Calculated properties

| formula | space group | system | functional | remark | result | experimental value |
|---|---|---|---|---|---|---|
| BeZnSnSiAs4 | I-4 | - | MACE-MPA-0 (machine-learned potential) | - | C44 38.95 GPa; Poisson's ratio νH in the Hill approximation 0.299; longitudinal wave speed cL in a polycrystal 4.814 km s⁻¹; isotropic aggregate VS 2.577 km s⁻¹; Debye temperature ΘD from the average sound velocity 302.7 K | - |
| kesterite Ag2ZnSnTe4 | - | +2.25% biaxial (001) strain at constant perpendicular cell length | r2SCAN meta-GGA | - | lowest optical phonon frequency at Γ (imaginary shown as negative) 32.35 1/cm | - |
| rhombohedral MgCd3S2Se2 | #166 | - | HISS | - | calculated bandgap 1.22 eV | - |
| h-BN-type MgO | - | +0.75% equibiaxial strain in (11-20) | MACE-MPA-0 (machine-learned potential) | - | mean atomic volume 11.3 Å³/atom | unstrained MgO (Fm-3m): volume = 9.34 Å³/atom (diffraction) |
| tetragonal V2MoWO10 | #81 | - | r2SCAN+D3(BJ)-ATM | not the ground state | formation enthalpy -2.38 eV atom⁻¹ | - |
| monoclinic CsRbIn2I6 | #8 | - | DFT (PBEsol) | - | calculated bandgap 2.24 eV | - |
| rhombohedral NaGaSe2 | #166 | - | DFT (PBEsol) | - | formation enthalpy -0.73 eV atom⁻¹ | - |
| cubic NbCu3 | #221 | - | rVV10 | - | B0 144 GPa | - |